When InGaAsSb (R3m) is calculated with PBE+D3(BJ), the density of states within about 0.2 eV of the Fermi level is 0.092 states/eV per atom.
We ran GGA-PBE on Hf<sub>4</sub>PtSi<sub>3</sub> (Pm) ((001) in-plane biaxial strain of +1.5%) and found that its density of states within about 0.2 eV of the Fermi level is 0.591 states/eV per atom, its energy relative to the unstrained cell is 5.927 meV/atom and its mean in-plane stress, positive in tension is 3.473 GPa.
When Zr<sub>2</sub>Ni (I4/mcm) (at 4.5 GPa) is calculated with GGA-PBE, the density of states within about 0.2 eV of the Fermi level is 0.980 states/eV per atom.
We ran LAK on CoPt3Al6 (P3m1) (+1.6% biaxial strain in the (0001) plane) and found that its density of states within about 0.2 eV of the Fermi level is 0.329 states/eV per atom.
When Cu<sub>3</sub>Ag<sub>3</sub>Sn<sub>2</sub> (P4mm) is calculated with DFT-LDA, the density of states within about 0.2 eV of the Fermi level is 0.296 states/eV per atom.
We ran GGA-PBEsol on MgCu2-type ScAl<sub>2</sub> and found that its density of states within about 0.2 eV of the Fermi level is 0.615 states/eV per atom, its shear modulus (Hill average) is 74.55 GPa, its Young's modulus (Hill average) is 176.3 GPa, its elastic constant C11 is 197.1 GPa, its elastic constant C12 is 40.24 GPa and its elastic constant C44 is 72.09 GPa.
We ran WC on Ni2CuSn (Fm-3m) and found that its density of states within about 0.2 eV of the Fermi level is 0.567 states/eV per atom and its mean Fermi velocity is 6.013 10⁵ m/s.
When Bi-II is calculated with DFT-LDA, the density of states within about 0.2 eV of the Fermi level is 0.579 states/eV per atom.
We ran DFT-LDA on CaCu5-type LaCo<sub>5</sub> (uniaxially strained by -1.5% along [1-100]) and found that its density of states within about 0.2 eV of the Fermi level is 1.710 states/eV per atom, its spin polarisation near the Fermi level is -67.73 % and its largest spin moment on one atom is 1.389 μB. Measurements on unstrained LaCo5 (P6/mmm) find an ordered moment of 1.6 μB (for Co, 293 K, time-of-flight neutron powder diffraction).
We ran optB88-vdW on CuPd2AuSn2 (P-3m1) (at 2.5 GPa) and found that its density of states within about 0.2 eV of the Fermi level is 0.263 states/eV per atom.
We ran GGA-PBE on IrCo<sub>2</sub>Ni (P4/mmm) (at 8 GPa) and found that its density of states within about 0.2 eV of the Fermi level is 1.506 states/eV per atom, its mean Fermi velocity is 2.617 10⁵ m/s, its spin polarisation near the Fermi level is -32.47 % and its largest spin moment on one atom is 1.455 μB.
When cubic perovskite CaNbO<sub>3</sub> is calculated with DFT-LDA, the density of states within about 0.2 eV of the Fermi level is 0.226 states/eV per atom, the shear modulus (Hill average) is 70.06 GPa, the Young's modulus (Hill average) is 188.8 GPa, the elastic constant C11 is 425.3 GPa, the elastic constant C12 is 97.36 GPa and the elastic constant C44 is 36.32 GPa.
When ZrMoTe<sub>4</sub> (P2/m) is calculated with DFT-LDA, the density of states within about 0.2 eV of the Fermi level is 0.757 states/eV per atom.
We ran GGA-PBE on ordered Hf<sub>0.4</sub>Ti<sub>0.6</sub>C (R-3m) ((0001) in-plane biaxial strain of +1%) and found that its density of states within about 0.2 eV of the Fermi level is 0.160 states/eV per atom, its energy relative to the unstrained cell is 3.541 meV/atom and its mean in-plane stress, positive in tension is 5.024 GPa.
We ran r²SCAN on MnCo3Ni (R3m) and found that its density of states within about 0.2 eV of the Fermi level is 0.900 states/eV per atom, its spin polarisation near the Fermi level is -56.36 % and its largest spin moment on one atom is 2.838 μB.
When Au<sub>3</sub>In<sub>4</sub>Sn<sub>2</sub> (P-3m1) (+2.25% strain along [0001], no Poisson relaxation) is calculated with GGA-PBE, the density of states within about 0.2 eV of the Fermi level is 0.385 states/eV per atom.
We ran GGA-PBEsol on SrMnIn<sub>2</sub> (P4/nmm) (keeping the SrMnBi<sub>2</sub> lattice) and found that its density of states within about 0.2 eV of the Fermi level is 0.980 states/eV per atom and its largest spin moment on one atom is 3.621 μB.
When Hf<sub>4</sub>AlGeC<sub>2</sub> (P-6m2) is calculated with SCAN, the density of states within about 0.2 eV of the Fermi level is 0.342 states/eV per atom.
We ran DFT-LDA on ordered Zr<sub>0.25</sub>Ti<sub>0.75</sub>Si (Pm) and found that its density of states within about 0.2 eV of the Fermi level is 0.293 states/eV per atom.
When LaNi2Ge2 (I4/mmm) (at 8 GPa) is calculated with DFT-LDA, the density of states within about 0.2 eV of the Fermi level is 0.749 states/eV per atom.
We ran WC on TaWC2 (P-6m2) and found that its density of states within about 0.2 eV of the Fermi level is 0.388 states/eV per atom and its mean Fermi velocity is 6.457 10⁵ m/s.
We ran GGA-PBE on CrAl<sub>2</sub> (P6/mmm) and found that its density of states within about 0.2 eV of the Fermi level is 0.701 states/eV per atom and its mean Fermi velocity is 2.580 10⁵ m/s.
We ran GGA-PBE on CeY (R-3m) (remark: doubtful) and found that its density of states within about 0.2 eV of the Fermi level is 3.635 states/eV per atom.
When ThFe<sub>2</sub> (Fd-3m) (at 12 GPa) is calculated with GGA-PBEsol, the density of states within about 0.2 eV of the Fermi level is 1.409 states/eV per atom, the spin polarisation near the Fermi level is -48.15 % and the largest spin moment on one atom is 1.347 μB.